Simulation summary

DFT-PBEsol gives Y2FeC (space group Immm) (spins alternating (001) planes) an atomic volume of 20.1 Å3/atom. DFT-PBEsol predicts that Zr8Co2N (space group C2/m) (-1.2% uniaxial strain parallel to [010]) has an atomic volume of 18.2 Å3/atom. DFT (r2SCAN) gives Ba4PBiO (space group I4mm) an atomic volume of 35.1 Å3/atom. DFT-PBEsol gives Mg3La4Ge (space group P4/mmm) (+0.5% isotropic strain within the (110) plane) an atomic volume of 28.9 Å3/atom. DFT-PBEsol predicts that Lu2Cr2C3 (space group C2/m) (-1.6% isotropic strain within the (100) plane) has an atomic volume of 12.2 Å3/atom. HSE06+D3 predicts that beta-acetonitrile (C2H3N) (space group Cmc21) (at p = 4 GPa) has an atomic volume of 8.1 Å3/atom. Experimentally, C2H3N (Cmc21) at ambient pressure has a volume of 10.74 Å³/atom (206 K, diffraction). DFT-PBEsol gives V12Ga2SiGe (space group Fm-3) an atomic volume of 13.1 Å3/atom. DFT (r2SCAN) predicts that τ-MnAl (space group P4/mmm) has an atomic volume of 13.4 Å3/atom. SevenNet-l3i5 (machine-learned potential) gives CsCl-type CaTe (at p = 0.5 GPa) an atomic volume of 29.9 Å3/atom. When CaTe (Fm-3m) at ambient pressure is measured, the volume is 31.93 Å³/atom (diffraction). MACE-MPA-0+D3(BJ) (machine-learned potential) gives C2F3N (space group P21/c) (at p = 1.5 GPa) (remark: doubtful: it relaxed to a cell whose proportions differ from the given one's by over 8%) an atomic volume of 12.8 Å3/atom. DFT (r2SCAN) predicts that Ir4Co5Ni (space group P4/mmm) has an atomic volume of 12.6 Å3/atom. rev-vdW-DF2 gives ScCuP2Se6 (space group P-31c) an atomic volume of 23.1 Å3/atom. SG4 gives MgHfBi (space group P4/nmm) an atomic volume of 23.4 Å3/atom. DFT (r2SCAN) predicts that high-temperature cubic Ni3Sn (at p = 16 GPa) has an atomic volume of 11.7 Å3/atom. Experiment gives Ni3Sn (Fm-3m) at ambient pressure a volume of 13.37 Å³/atom (diffraction). GAM predicts that BiFeO3 (space group R3c) (remark: not the ground state; doubtful) has an atomic volume of 14.0 Å3/atom. Experiment gives it a volume of 12.40 Å³/atom (10 K, diffraction). DFT (r2SCAN) gives CaNiAl4Ge2 (space group R-3m) an atomic volume of 18.9 Å3/atom. DFT-PBEsol predicts that DyNi2Pb (space group Fm-3m) has an atomic volume of 16.9 Å3/atom. PET-MAD-S 1.6 (machine-learned potential) predicts that CdBe4S3Te2 (space group Imm2) has an atomic volume of 19.4 Å3/atom. DFT (r2SCAN) gives HgZnO2 (space group R-3m) (-0.8% isotropic strain within the (10-10) plane) (remark: doubtful: a label or description may not fit the structure that was computed) an atomic volume of 13.3 Å3/atom. mBEEF gives Ru3Te2 (space group R32) an atomic volume of 19.0 Å3/atom. DFT (r2SCAN) predicts that Cd3HgS4 (space group R3m) (+2% isotropic strain within the (11-20) plane) has an atomic volume of 26.1 Å3/atom. DFT (r2SCAN) predicts that HfZrTi2Ni4Si4 (space group Cm) (+0.8% uniaxial strain parallel to [100]) has an atomic volume of 14.6 Å3/atom. vdW-DF3-opt2 predicts that Sn3SeTe2 (space group P-3m1) has an atomic volume of 30.4 Å3/atom. DFT (LDA) gives Hg2InBi5 (space group Cm) (remark: doubtful: it relaxed to a cell whose proportions differ from the given one's by over 8%) an atomic volume of 27.8 Å3/atom.